crystal & symmetry & system & method & remark & result & lab value \\
\hline
YZn$_4$In & Cmmm, orthorhombic & - & PET-OMat-S (machine-learned potential) & - & V/N 18.8 Å3/atom & - \\
Rh2Co8Ni & C2/m & - & HSE06 & - & theoretical VBM–CBM gap 0.00 eV & - \\
ScHf$_3$C$_2$Te$_2$ & P$\bar{6}$m2, hexagonal & - & r2SCAN & - & theoretical VBM–CBM gap 0.00 eV & - \\
Y$_2$Ru$_3$Cu & R$\bar{3}$m, rhombohedral & - & HSE06 & doubtful: it includes the strain energy of another functional's geometry & formation enthalpy -0.31 eV/atom & - \\
Rb2Pt3S4 & Fmmm & -1% biaxial strain in the (001) plane & HSE06@PBE & - & theoretical VBM–CBM gap 2.37 eV & - \\
Nb$_2$MoAs$_6$ & C222, orthorhombic & - & optB88-vdW & doubtful: it includes the strain energy of another functional's geometry & formation enthalpy -0.07 eV/atom & - \\
Ag$_4$Hg$_5$Al & P4/mmm, tetragonal & - & MACE-MPA-0 (machine-learned potential) & - & V/N 20.4 Å3/atom & - \\
ZrFeGa & P$\bar{6}$2m, hexagonal & - & r2SCAN & - & N(E) within ~0.2 eV of E$_F$ 0.823 states/eV per atom & - \\
Ti$_3$N$_2$O & C2/m, monoclinic & - & MACE-MPA-0 (machine-learned potential) & - & arithmetic mean of the Voigt and Reuss shear moduli 116.5 GPa; Young's modulus (Voigt–Reuss–Hill average) 296.4 GPa; Poisson's ratio from the Hill-averaged bulk and shear moduli 0.273; isotropic aggregate V$_P$ 8.380 km/s; isotropic aggregate V$_S$ 4.686 km/s; Debye temperature Θ$_D$ from the average sound velocity 726.0 K & - \\
IrInS$_4$ & P2/m, monoclinic & - & HSE06 & - & theoretical VBM–CBM gap 1.25 eV & - \\
SrLa3Te4 & Cmmm & - & r2SCAN & - & length of lattice vector a 9.261 Å; lattice parameter b 13.06 Å; length of lattice vector c 4.605 Å; density ρ 6.051 g/cm³; average nearest-neighbor distance ⟨d$_{NN}$⟩ 3.260 Å & - \\
ordered Ba$_{0.5}$Sr$_{0.5}$TlI$_3$ & R3, rhombohedral & uniaxial strain ε = +1.5% along [0001] & HSE06 & - & theoretical VBM–CBM gap 4.25 eV & - \\
WCo4NiSi9 & R3m & - & PBEsol & - & V/N 12.9 Å3/atom & - \\
C$_8$H$_4$As$_2$ & P2$_1$/c, monoclinic & - & HSE06+D3 & - & theoretical VBM–CBM gap 2.30 eV & - \\
TiRuRhAl & F$\bar{4}$3m, cubic & - & PBEsol & - & bulk modulus K 228 GPa & - \\
MnAuZn6 & P4/mmm & spins alternating (001) planes & PBEsol & - & N(E) within ~0.4 eV of E$_F$ 0.369 states/eV per atom; largest local spin magnetic moment μ$_{spin}$ 2.907 Bohr magnetons; energy referenced to the solution from a ferromagnetic initial guess 0.64 meV per Mn atom & - \\
MgS & P3m1, trigonal & - & HSE06 & doubtful: it includes the strain energy of another functional's geometry & formation enthalpy -1.55 eV/atom & MgS (rock salt, Fm-3m): formation enthalpy = -346 kJ/mol \\
Sn7C & Pmm2 & - & r2SCAN & - & density ρ 5.913 g/cm³; average nearest-neighbor distance ⟨d$_{NN}$⟩ 2.530 Å; length of lattice vector a 4.345 Å; lattice parameter b 8.799 Å; length of lattice vector c 6.192 Å; mean first-shell distance at the Sn site 2.726 Å & - \\
Ta$_3$Mo$_5$ & Imm2, orthorhombic & - & OFR2 & - & theoretical VBM–CBM gap 0.00 eV & - \\
Ag$_2$ZnGa$_2$S$_5$ & Cm, monoclinic & - & PET-MAD-S 1.6 (machine-learned potential) & - & arithmetic mean of the Voigt and Reuss shear moduli 22.05 GPa; Young's modulus (Voigt–Reuss–Hill average) 59.38 GPa; Poisson's ratio from the Hill-averaged bulk and shear moduli 0.347; isotropic aggregate V$_P$ 4.535 km/s; isotropic aggregate V$_S$ 2.197 km/s; Debye temperature Θ$_D$ from the average sound velocity 265.9 K & - \\
calcite-type InBO$_3$ & - & uniaxial strain ε = +1% along [1$\bar{1}$00] & r2SCAN & - & conduction-band effective mass 0.44 m0 & - \\
WPtNi$_6$ & P4/mmm, tetragonal & - & r2SCAN-L & doubtful: it includes the strain energy of another functional's geometry & formation enthalpy -0.06 eV/atom & - \\
BaSrLaFeO6 & F-43m & - & PBEsol & not the ground state & length of lattice vector a 8.279 Å; density ρ 6.036 g/cm³; average nearest-neighbor distance ⟨d$_{NN}$⟩ 2.111 Å & - \\
BaMg$_2$Si$_2$O$_7$ & C2/c, monoclinic & uniaxial strain ε = +2% along [100] & r2SCAN+D3(BJ)-ATM+SOC & - & V/N 13.2 Å3/atom & unstrained BaMg2Si2O7 (C2/c): volume = 13.19 Å³/atom (diffraction) \\
Ti$_4$Ru$_5$Al & P4/mmm, tetragonal & uniaxial strain ε = +1.2% along [100] & PBEsol & - & theoretical VBM–CBM gap 0.00 eV & - \\
C$_{24}$H$_{20}$ClNO$_2$Te$_2$ & P$\bar{1}$, triclinic & - & rVV10 & - & lowest zone-center optical phonon frequency (negative if imaginary) 27.71 cm-1 & - \\
RbCrS$_2$O$_8$ & P$\bar{3}$, trigonal & - & PBEsol & - & V/N 13.9 Å3/atom & - \\
MgCoIrSn & F$\bar{4}$3m, cubic & - & r2SCAN & - & formation enthalpy -0.23 eV/atom & - \\
BaIn$_2$O$_4$ & R$\bar{3}$m, rhombohedral & using the BaBi$_2$O$_4$ cell parameters & MACE-MPA-0+D3(BJ) (machine-learned potential) & - & arithmetic mean of the Voigt and Reuss shear moduli 15.58 GPa; Young's modulus (Voigt–Reuss–Hill average) 37.43 GPa; elastic stiffness coefficient c$_{11}$ 29.00 GPa; elastic stiffness coefficient c$_{12}$ 9.99 GPa; elastic stiffness coefficient c$_{13}$ 7.33 GPa; elastic stiffness coefficient c$_{33}$ 105.7 GPa & - \\
Zr4RuAlC2 & P-6m2 & at 8 GPa & vdW-DF2 & - & N(E) within ~0.2 eV of E$_F$ 0.608 states/eV per atom & - \\
BaCuSeO$_6$ & P312, trigonal & using the BaCuTeO$_6$ cell parameters & WC & - & N(E) within ~0.2 eV of E$_F$ 0.586 states/eV per atom & - \\
Y$_2$Pt$_6$B & Fm$\bar{3}$m, cubic & - & PBEsol & - & V/N 16.0 Å3/atom & - \\